Calculated properties

Crystal	Space group	System	Functional	Remark	Top optical phonon [cm-1]	expt.
SnSrK2Te4	I-42m, tetragonal	+1.5% uniaxial strain along [100]	PBEsol	without LO-TO splitting	174	-
CuAuPt2	P4/mmm, tetragonal	on the lattice of Ni2AuCu	HSE06	without LO-TO splitting	244	-
HfZr3SSe7	P3m1	-	rVV10	without LO-TO splitting	298	-
ZnRuSrH6	R3m, rhombohedral	on the lattice of SrRuCdH6	PBE0	without LO-TO splitting	1905	-
PdKNaC2	P3m1, trigonal	-	r2SCAN	without LO-TO splitting	1871	-
ZrRb2Cl6	R-3, rhombohedral	-	HSE06+D3(BJ)	without LO-TO splitting	341	-
TaHf2C2	R-3m, rhombohedral	-	HSE06	without LO-TO splitting	654	-
WGeSi	P-62m, hexagonal	-	HSE06	without LO-TO splitting	401	-
TaIrPtZn	I-4m2	-	PET-OMat-S (machine-learned potential)	without LO-TO splitting	190	-
Cd2AsCl	I-42d	-	PBEsol+D3	without LO-TO splitting	271	-
NbBiBa2O6	C2/m, monoclinic	-	r2SCAN	without LO-TO splitting	751	-
TaAu	P4/nmm	+2.4% uniaxial strain along [100]	PBEsol	without LO-TO splitting	182	-
Al2In3P2Sb3	R3m, rhombohedral	+3% uniaxial strain along [1-100], other dimensions held	r2SCAN	without LO-TO splitting	410	-
Ag2AsS3	Imm2, orthorhombic	-1.5% biaxial strain in the (100) plane	PBEsol	without LO-TO splitting	369	-
alpha-quartz SiO2	P3_121, trigonal	-	PBEsol	without LO-TO splitting	1140	highest zone-centre phonon = 1157 cm⁻¹ (1.5 K, infrared reflectivity fit)
SnGe3Si6	R3m	-1.2% biaxial strain in the (0001) plane	PBEsol	without LO-TO splitting	475	-
RbLiSnCl6	P312	at 4 GPa	r²SCAN+D3(BJ)	without LO-TO splitting	355	-
PbAg2O2	C2/c, monoclinic	-1.2% biaxial strain in the (010) plane	PBEsol	without LO-TO splitting	494	-
Zr3SSe5	P3m1, trigonal	at 2 GPa	rVV10	without LO-TO splitting	305	-
TiAu2	I4/mmm	+2.4% biaxial strain in the (100) plane, other dimensions held	r2SCAN	without LO-TO splitting	191	-
HgZnMgO3	P2/m, monoclinic	+2% uniaxial strain along [001], other dimensions held	PBEsol	without LO-TO splitting	647	-
V2B3	Cmcm, orthorhombic	+3% uniaxial strain along [100]	r2SCAN	without LO-TO splitting	941	-
Ga3NAs2	Pmm2, orthorhombic	-	PBEsol	without LO-TO splitting	568	-
TaSi2	Cmcm	-	HSE06	without LO-TO splitting	446	-